Calculations on triclinic Ca₃Fe₄V₆O₂₄ [P1̄] with r2SCAN+U yield a density of 3.46 g/cm³ and a ΔE vs. competing phases of 14 meV/atom.
Calculations on triclinic SnWSe₅ [P1] with r2SCAN+rVV10 yield a formation energy from the elements of -0.4 eV per atom.
As measured, Cu2V2O7 (C2/c) has a bulk modulus of 53.9 GPa (single crystal, single-crystal X-ray diffraction in helium). With r2SCAN+U, we obtain for alpha-copper pyrovanadate a B0 of 81 GPa.
Calculations on cubic ScPdAs [F4̄3m] with r2SCAN meta-GGA yield an elastic shear modulus of 43 GPa and an elastic modulus of 114 GPa.
Calculations on monoclinic TaOI₂Cl [C2/m] with r2SCAN+rVV10 yield a V/N of 29 Å³/atom.
With r2SCAN meta-GGA, we obtain for SrTcO3 [Cmc21] a V/N of 13 Å³/atom.
With r2SCAN meta-GGA, we obtain for Li2Hf2IrPtAlSn [Cc] a density of 11.68 g/cm³, a ΔE vs. competing phases of -2 meV/atom and a crystal binding energy relative to isolated atoms of 5.34 eV per atom.
Calculations on SnMo2O6 [C2/c] with r2SCAN+U+rVV10 yield a V/N of 12 Å³/atom.
With r2SCAN+rVV10, we obtain for triclinic Cu₃SnO₄ [P1̄] a density of 6.36 g/cm³, a ΔE vs. competing phases of 79 meV/atom and a crystal binding energy relative to isolated atoms of 4.46 eV per atom.
With r2SCAN+rVV10, we obtain for monoclinic Cu₂Zn₃S₄ [P2₁] a density of 4.67 g/cm³, a ΔE vs. competing phases of 31 meV/atom and a crystal binding energy relative to isolated atoms of 3.54 eV per atom.
With r2SCAN meta-GGA, we obtain for cubic MoFe₂ [Fd3̄m] a V/N of 13 Å³/atom.
Calculations on triclinic MgInSi [P1̄] with r2SCAN meta-GGA yield a density of 4.21 g/cm³ and a ΔE vs. competing phases of 56 meV/atom.